First-principles data

Task: estimate the HSEsol result for a neutral selenium monovacancy (VSe) (next to 1 Pd and 2 Sn) in SnPdSe4 in C2/m (36 atoms per supercell).
Answer: calculated widest gap near the Fermi level 0.448 eV and calculated gap between filled and empty levels 0.448 eV

Task: estimate the HSE06 result for a neutral tellurium monovacancy (VTe) (site 2 of 7) in Zn3Hg3CdTe7 in R3m (42 atoms per supercell).
Answer: calculated widest gap near the Fermi level 0.590 eV and calculated gap between filled and empty levels 0.590 eV

Q: What does HSE06 give for wolframite-type zinc tungstate?
A: The calculated widest gap near the Fermi level is 4.413 eV and the calculated gap between filled and empty levels is 4.413 eV.

Q: What does HSE06 give for Zn substituting for Ga (6-fold site) in a sheet of Ga2S3 (1 in 16)?
A: The calculated widest gap near the Fermi level is 2.815 eV and the calculated gap between filled and empty levels is 0.000 eV.

Q: What does HSE06 give for a neutral cadmium monovacancy (VCd) in Zn3CdSe2Te2 in Amm2 (32 atoms per supercell)?
A: The calculated widest gap near the Fermi level is 0.907 eV, the calculated gap between filled and empty levels is 0.907 eV, the net spin moment of the cell is 0.000 μB and the largest spin moment on one atom is 0.000 μB.

Task: estimate the HSE06 result for a molybdenum dopant on a chromium site (MoCr) in AuCrSe4 in P2/m (sublattice concentration 1/4).
Answer: calculated widest gap near the Fermi level 0.544 eV, calculated gap between filled and empty levels 0.544 eV, net spin moment of the cell 0.000 μB and largest spin moment on one atom 3.136 μB

Task: estimate the DD-r2SCANH result for Pb substituting for Sn in ZnSnPAs in I212121 (10% Pb).
Answer: calculated widest gap near the Fermi level 1.004 eV and calculated gap between filled and empty levels 1.004 eV

Task: estimate the r2SCAN result for a zirconium dopant on a niobium site (ZrNb) in ScGeNbO6 in P42nm (sublattice concentration 1/4).
Answer: calculated widest gap near the Fermi level 2.654 eV and calculated gap between filled and empty levels 0.000 eV

Q: What does HSE06 give for an indium dopant on a platinum site (InPt) in PtBa4O6 in R-3c (sublattice concentration 1/4)?
A: The calculated widest gap near the Fermi level is 2.981 eV, the calculated gap between filled and empty levels is 0.166 eV and the largest spin moment on one atom is 0.265 μB.

Task: estimate the TPSS result for a neutral magnesium monovacancy (VMg) in wurtzite magnesium selenide in P63mc (36 atoms per supercell).
Answer: calculated widest gap near the Fermi level 2.630 eV and calculated gap between filled and empty levels 0.000 eV
Experiment gives undoped MgSe (zinc blende, F-43m) a band gap of 4.05 eV (300 K).

Task: estimate the vdW-DF3-opt2 result for InAlScYN4 in P2/m.
Answer: calculated widest gap near the Fermi level 1.493 eV and calculated gap between filled and empty levels 1.493 eV

Q: What does r2SCAN give for a neutral oxygen monovacancy (VO) in calcium molybdate in I41/amd (48 atoms per supercell)?
A: The calculated widest gap near the Fermi level is 2.818 eV and the calculated gap between filled and empty levels is 1.376 eV.
As measured, undoped CaMoO4 (I41/a) has a band gap of 4.76 eV (single crystal, optical absorption edge).

Q: What does r2SCAN give for Hg4Ag5P8Cl5 in C2/m?
A: The calculated widest gap near the Fermi level is 1.382 eV and the calculated gap between filled and empty levels is 1.382 eV.

Q: What does HSE06 give for a selenium dopant on an antimony site (SeSb) (next to 3 Al and 1 Ga) in Al3Ga5Sb8 in Cmm2 (sublattice concentration 1/16)?
A: The calculated widest gap near the Fermi level is 0.764 eV and the calculated gap between filled and empty levels is 0.000 eV.

Q: What does optB88-vdW give for a neutral Ba vacancy in BaTeI in C2/m (30-atom cell)?
A: The calculated widest gap near the Fermi level is 1.191 eV and the calculated gap between filled and empty levels is 1.191 eV.

Task: estimate the LDA result for a sulfur dopant on an oxygen site (SO) (next to 1 Cd, 3 Na and 2 Sn) in SnCdNa2O4 in P2/m (sublattice concentration 1/16).
Answer: calculated widest gap near the Fermi level 1.145 eV and calculated gap between filled and empty levels 1.145 eV

Q: What does r2SCAN+D3(BJ)-ATM give for Ge substituting for Ga (site 1 of 2) in CdGa2Se2Te2 in P1 (1 in 10)?
A: The calculated widest gap near the Fermi level is 0.809 eV and the calculated gap between filled and empty levels is 0.310 eV.

Task: estimate the HSEsol result for SnGeSe2 in Pmn21.
Answer: calculated widest gap near the Fermi level 0.916 eV and calculated gap between filled and empty levels 0.916 eV

Q: What does HSE06 give for a neutral phosphorus monovacancy (VP) (site 1 of 4) in PbP2O6 in P21/c (72 atoms per supercell)?
A: The calculated widest gap near the Fermi level is 2.912 eV, the calculated gap between filled and empty levels is 2.912 eV, the net spin moment of the cell is 1 μB and the largest spin moment on one atom is 0.399 μB.

Task: estimate the HSE06 result for Pb substituting for Bi (site 2 of 2) in SiBi4Te7 in P-3m1 (6.25% Pb).
Answer: calculated widest gap near the Fermi level 0.669 eV and calculated gap between filled and empty levels 0.000 eV

Task: estimate the PBEsol result for a neutral thallium monovacancy (VTl) in TlRbS in C2/m (36 atoms per supercell) (remark: doubtful: it relaxed to a cell whose proportions differ from the given one's by over 8%).
Answer: calculated widest gap near the Fermi level 1.302 eV and calculated gap between filled and empty levels 0.016 eV

Q: What does r2SCAN+D3(BJ) give for a strontium dopant on a sodium site (SrNa) (site 2 of 2) in SnCdNa2S4 in I-4 (sublattice concentration 1/8)?
A: The calculated widest gap near the Fermi level is 2.056 eV and the calculated gap between filled and empty levels is 0.000 eV.

Task: estimate the HSE06 result for a neutral oxygen monovacancy (VO) in Pb3TeO4I2 in C2 (30 atoms per supercell).
Answer: calculated widest gap near the Fermi level 1.970 eV and calculated gap between filled and empty levels 1.970 eV

Task: estimate the HSE06 result for AlGa2Sb3 in P31m.
Answer: calculated widest gap near the Fermi level 0.773 eV and calculated gap between filled and empty levels 0.773 eV